DFT results

Crystal & Space group & Case & experiment & Method & Remark & Highest Γ-point phonon frequency [cm^-1] \\
\hline
Li$_3$Cd & Fm-3m, cubic & - & - & DFT-LDA & without LO-TO splitting & 398 \\
ordered Ga$_{0.5}$Al$_{0.5}$P & R3m, rhombohedral & - & - & GFN1-xTB (tight binding) & without LO-TO splitting & 370 \\
Na2CdSe2 & Ibam & - & - & DFT (PBEsol) & without LO-TO splitting & 201 \\
CdHg4ZnSe6 & Cm & - & - & Stillinger-Weber (force field) & without LO-TO splitting & 293 \\
SrAuAs & P63/mmc & +1.5% biaxial strain in the (10-10) plane & - & PET-OMat-S (machine-learned potential) & without LO-TO splitting & 148 \\
ordered W$_{0.5}$Mo$_{0.5}$Se$_2$ & - & 2D sheet, ε$_{biax}$ = +2% in plane & - & MACE-MPA-0 (machine-learned potential) & without LO-TO splitting & 310 \\
Cs2SiF6 & Fm-3m & - & highest zone-centre phonon = 723 cm⁻¹ (powder, infrared absorption in Nujol mull) & r²SCAN+D3(BJ)-ATM & without LO-TO splitting & 721 \\
InTe & Fm-3m, cubic & under biaxial strain of -0.5% in the (001) plane & - & r2SCAN meta-GGA & without LO-TO splitting & 88 \\
ordered MnSe$_{0.5}$Te$_{0.5}$ & P-6m2, hexagonal & - & - & MACE-MPA-0 (machine-learned potential) & without LO-TO splitting & 162 \\
In$_3$AsSb$_2$ & I-4m2, tetragonal & under biaxial strain of +0.75% in the (001) plane & - & DFT (PBEsol) & without LO-TO splitting & 191 \\
rock-salt GaN & - & - & GaN (F-43m): highest zone-centre phonon = 552 cm⁻¹ & DFT (PBEsol) & without LO-TO splitting & 242 \\
InAg$_3$O$_2$ & R-3m, rhombohedral & P = 7.5 GPa & - & PET-OMat-S (machine-learned potential) & without LO-TO splitting & 528 \\
TiN & - & - & - & DFT-LDA & without LO-TO splitting & 552 \\
rhombohedral Al4C3 & R-3m & +4.5% biaxial strain in the (11-20) plane & unstrained Al4C3 (R-3m): highest zone-centre phonon = 864.4 cm⁻¹ (powder, Raman) & DFT (PBEsol) & without LO-TO splitting & 748 \\
Al2PSb & R3m & at 1 GPa & - & RPBE & without LO-TO splitting & 406 \\
Mg$_5$In$_3$ & P3m1, trigonal & - & - & PET-OMat-S (machine-learned potential) & without LO-TO splitting & 238 \\